Computed values

Crystal & Symmetry & System & Theory & Remark & Theoretical band-gap energy [eV] & experiment \\
\hline
Li2CdTe2 & P21/m & at 0.5 GPa & r2SCAN+rVV10 & - & 0.87 & - \\
C₈H₂₂N₂O₂₀ & P-1 & at 4.5 GPa & r2SCAN+D3(BJ) & - & 3.42 & C8H22N2O20 (P-1) at ambient pressure: optical gap 4.01 eV \\
HfMn₂P₂ & I4/mmm & - & DFT (LDA) & - & 0.00 & - \\
La₂N₂Se₂Ti & I4/mmm & at the lattice parameters of La₂ZrN₂Se₂ & MGGAC & - & 0.77 & - \\
orthorhombic silicon disulfide & Ibam & - & HSE06+D3 & - & 4.05 & - \\
Nb5Mo & P4/mmm & +3.6% shear strain between [001] and [110] & DFT (r2SCAN) & - & 0.00 & - \\
Ru7RhNi2 & P3m1 & - & hybrid DFT (HSE06) & - & 0.00 & - \\
C7H5AtO2 & P21 & - & MS-PBEl & - & 2.47 & - \\
NOSb & I2₁2₁2₁ & - & hybrid DFT (HSE06) & - & 2.60 & - \\
Co2NiGa & P4/mmm & on the lattice of Pt2NiGa & PBEsol+DMFT & - & 0.00 & - \\
Hf₂O₇Ti₂ & C2/m & - & LDA (VWN) & - & 0.00 & - \\
In4Ga2AlP7 & R3m & +1% uniaxial strain along [1-100], other dimensions held & hybrid DFT (HSE06) & - & 1.51 & - \\
AgBi₂Te₄Ti & P2/m & at 2 GPa & MS1 & - & 0.00 & - \\
Co₂GeLa₂P₂Si & P2₁/m & without spin polarization & hybrid DFT (HSE06) & - & 0.00 & - \\
C10H10Cl4N2Pt & C2/m & - & DFT (LDA) & - & 0.70 & - \\
C₁₄H₂₂Cl₂Cu₂N₄O₂ & P-1 & - & HSE06+D3(BJ) & - & 1.46 & - \\
CrO₆Sr₂Ta & P4/mbm & - & LAK & not the ground state & 0.74 & - \\
manganese mononitride & I4/mmm & - & hybrid DFT (HSE06) & - & 0.00 & - \\
Rh₃W & I4/mmm & - & hybrid DFT (HSE06) & - & 0.00 & - \\
AlCl₆Cs₂Tl & Fm-3m & +1.5% (111) biaxial strain, out-of-plane dimension fixed & hybrid DFT (HSE06) & - & 4.92 & - \\
Nb₁₂Ta₂Ti & I4/m & ε = -2.25% along [001], all other strain components zero & HSEsol & - & 0.00 & - \\
CdMoTa₂ & P4/mmm & at the lattice parameters of CdZr₂Mo & DFT-PBEsol & - & 0.00 & - \\
C₁₀H₁₅N₃O₈ & P1 & - & DD-RSH-CAM & - & 8.15 & - \\
NiPd₂ & I4/mmm & AFM stacking of FM (101) layers & HSE03 & - & 0.00 & - \\
Mn₂V & Fd-3m & - & PBEsol+DMFT & - & 0.00 & - \\
AsGa₅Sb₂Te₃ & Pmm2 & - & HISS & - & 0.69 & - \\
C3H5AuClN & P21/m & at 1 GPa & HLE17 & - & 4.00 & - \\
AlCdCuSe₃ & Cm & at the lattice parameters of CuCdAlS₃ & hybrid DFT (HSE06) & - & 1.96 & - \\
C2H6N10O2 & P-1 & at 4 GPa & vdW-DF3-opt2 & - & 2.92 & - \\
Al₃Co₃Nb₂ & P4mm & - & DFT-PBEsol & - & 0.00 & - \\
Al₆Fe₅Mn & P4/mmm & +1.12% shear deformation between [110] and [001] & PBEsol+SOC & - & 0.00 & - \\
IrMgSc₂ & P4/mmm & - & revTPSS & - & 0.00 & - \\